ZrPtSi2 (space group Pmn21), +1.2% biaxial strain in the (010) plane | PBE | lattice parameter a: 4.140 angstrom | unit-cell parameter b: 5.751 angstrom | lattice parameter c: 5.414 angstrom | D_calc: 8.824 g/cm³ | average nearest-neighbor distance ⟨dNN⟩: 2.604 angstrom | shortest Zr–X distance (X in the first shell): 2.804 angstrom
SC16 GaAs, at 2 GPa | GFN1-xTB (tight binding) | atomic volume: 21.4 Å³ per atom; vs experimental value: GaAs (F-43m) at ambient pressure: volume 22.59 Å³/atom (diffraction)
Zr3N4 (space group I-43d, cubic) | HSE06@PBE | calculated direct band gap: 2.870 eV; vs experimental value: Zr3N4 (cubic (c-Zr3N4), I-43d): band gap 1.6 eV
AuCuSn2 (space group P-3m1, trigonal) | PET-OMAD-S (machine-learned potential) | atomic volume: 20.3 Å³ per atom
NbMo (space group Cmmm) | PBEsol | atomic volume: 16.4 Å³ per atom
BaLaSn2O6 (space group R32, rhombohedral), at 3 GPa | CHGNet 0.3.0 (machine-learned potential) | atomic volume: 14.4 Å³ per atom
Cd2Zn2STe3 (space group Cm) | PBEsol | ⟨d⟩ from the Cd site to its 4 NNs: 2.719 angstrom
Cs2Sn2Br3I3 (space group Cmmm, orthorhombic), -0.5% uniaxial strain along [100] | PBEsol | maximum first-shell Cs–neighbour separation r_max: 4.904 angstrom | average lateral strain: 0.060 %